Simulation summary

Compound	Space group	System	Functional	Remark	Result	experimental value
trippkeite copper(II) metaarsenite	-	-	HSE06+D3	-	bulk modulus K 41 GPa	-
zincblende gallium monophosphide	#216	-	r2SCAN0	-	static dielectric constant κ 10.4	static permittivity = 11.1 (cubic)
wurtzite aluminium nitride	#186	-	DFT (r2SCAN)	the highest polar mode's	TO phonon frequency at Γ 677 cm^-1	zone-centre TO phonon = 668 cm⁻¹ (wurtzite, E1, Raman)
skutterudite iridium triantimonide	-	-	revPBE+D3	-	a-axis lattice constant 9.245 angstrom	a = 9.253 Å (skutterudite, 298 K)
CoGe₃La	#107	-	optB86b-vdW	-	net spin moment 0.00 Bohr magnetons per atom	-
Na2Ta4O11	R-3c	-	B3LYP	-	heat of formation -3.02 eV atom⁻¹	-
BGSe (BaGa₄Se₇)	#7	at the r2SCAN+rVV10 geometry	B3LYP	-	computed band gap 2.89 eV	band gap = 2.64 eV
lithiophilite (lithium manganese(II) phosphate)	-	-	RPBE	-	average volume per atom 11.5 Å³/atom	volume = 10.81 Å³/atom (diffraction)
rock-salt MnO	Fm-3m	-	revPBE	without LO-TO splitting	top zone-centre optical mode 161 cm^-1	highest zone-centre phonon = 292 cm⁻¹ (antiferromagnetic, rhombohedrally distorted rocksalt, single crystal, 5 K, far-infrared reflectivity)
TlTaS3	Pnma	-	revPBE	it relaxed far from the starting structure	average volume per atom 31.6 Å³/atom	volume = 22.97 Å³/atom (diffraction)
Y2Mo4O15	P21/c	-	revPBE	-	computed minimum direct band gap 3.41 eV	-
A15 IrTi₃	-	-	HSE06+D3	-	heat of formation -0.66 eV atom⁻¹	-
D022 vanadium trialuminide	-	-	vdW-DF3-opt2	-	a-axis lattice constant 3.750 angstrom; lattice parameter c 8.278 angstrom	a = 3.78, c = 8.322 Å (tetragonal)
CoPt3	Pm-3m	-	optB88-vdW	-	a-axis lattice constant 3.888 angstrom	a = 3.831 Å (ordered Cu3Au type)
Tl4Ta2S11	P-1	on the r2SCAN+rVV10 structure	DD-r2SCANH with spin-orbit coupling	-	computed band gap 2.36 eV	-
rutile chromium(IV) oxide	#136	-	BLYP	-	a-axis lattice constant 4.489 angstrom; lattice parameter c 2.947 angstrom	a = 4.41, c = 2.91 Å (tetragonal)
CsCu2I3	Cmcm	-	revPBE	-	a-axis lattice constant 10.443 angstrom; unit-cell parameter b 14.515 angstrom; lattice parameter c 6.638 angstrom	a = 10.548, b = 13.172, c = 6.097 Å (diffraction, on the paper's own axes)
AsNb₂Rb₃Se₁₁	#9	-	DFT (PBE)	-	average volume per atom 31.9 Å³/atom	volume = 29.12 Å³/atom (diffraction)
phenakite (beryllium orthosilicate)	-	-	B3LYP	-	bulk modulus K 185 GPa	bulk modulus = 212.8 GPa (isotropic average of measured elastic constants)
Zn₄Si₂O₇(OH)₂·H₂O	#44	-	vdW-DF3-opt2	-	heat of formation -1.82 eV atom⁻¹	formation enthalpy = -3865 kJ/mol for Zn4Si2H4O10 (298.15 K, melt solution calorimetry)
cuprous azide (CuN₃)	#88	-	r2SCAN+D3	-	average volume per atom 11.8 Å³/atom	-
yttrium aluminum garnet (Y₃Al₅O₁₂)	-	-	r2SCANh	-	rigidity modulus μ of the isotropic aggregate 116 GPa; E_iso 290 GPa; ν_iso 0.248; elastic stiffness c11 344 GPa; elastic stiffness c12 115 GPa; elastic stiffness c13 115 GPa	shear modulus = 114 GPa (single crystal, 295 K, from measured single-crystal elastic constants), Young's modulus = 283.6 GPa (ceramic), Poisson's ratio = 0.25 (single crystal, 295 K, from measured single-crystal elastic constants), C11 = 333 GPa (cubic), C12 = 111 GPa (single crystal, 300 K)
calcite-type iron(II) carbonate	-	-	revTPSS	-	heat of formation -1.16 eV atom⁻¹	formation enthalpy = -740.6 kJ/mol (298 K)
CsCl-type TmZn	-	-	BLYP	-	rigidity modulus μ of the isotropic aggregate 28.7 GPa; E_iso 74.1 GPa; ν_iso 0.292; elastic stiffness c11 86.0 GPa; elastic stiffness c12 46.2 GPa; elastic stiffness c13 46.2 GPa	shear modulus = 38.1 GPa (single crystal, 300 K, Hill average of measured single-crystal elastic constants), Young's modulus = 97 GPa (single crystal, 300 K, Hill average of measured single-crystal elastic constants), Poisson's ratio = 0.27 (single crystal, 300 K, Hill average of measured single-crystal elastic constants), C11 = 103.03 GPa (300 K), C12 = 55.23 GPa (300 K)
monoclinic nickel diphosphide	-	-	DFT (PBEsol)	-	a-axis lattice constant 6.329 angstrom; unit-cell parameter b 5.565 angstrom; lattice parameter c 5.576 angstrom; lattice angle β 119.76 °	a = 6.374, b = 5.616, c = 5.629 Å (single crystal, 100 K, single-crystal X-ray diffraction, on the paper's own axes)
X2-Y2SiO5	C2/c	-	revPBE	-	static dielectric constant κ 12.6	static permittivity = 10.96 (middle principal value, infrared generalized ellipsometry)
cadmium orthosilicate (Cd₂SiO₄)	#70	-	BEEF-vdW	-	elastic stiffness c33 243 GPa; elastic stiffness c44 22.6 GPa; elastic stiffness c66 36.6 GPa	-
chalcostibite CuSbS2	Pnma	-	DFT (LDA)	-	average volume per atom 19.5 Å³/atom	volume = 20.70 Å³/atom (diffraction)
antifluorite rubidium(I) oxide	-	-	optB88-vdW	-	heat of formation -1.17 eV atom⁻¹	formation enthalpy = -339 kJ/mol (298 K)
rocksalt europium monotelluride	-	-	HSE06+D3	-	site-resolved spin magnetic moment of Eu 6.94 Bohr magnetons	ordered moment = 6.94 μB (NaCl type, for Eu, extrapolated to 0 K)
scheelite-type barium tungsten oxide	#88	-	r2SCAN+D4	-	static dielectric constant κ 8.6	static permittivity = 8.4 (powder, microwave permittivity measurement)
melilite-type distrontium magnesium disilicate	-	-	vdW-DF-cx	-	average volume per atom 13.8 Å³/atom	volume = 13.81 Å³/atom (293 K, diffraction)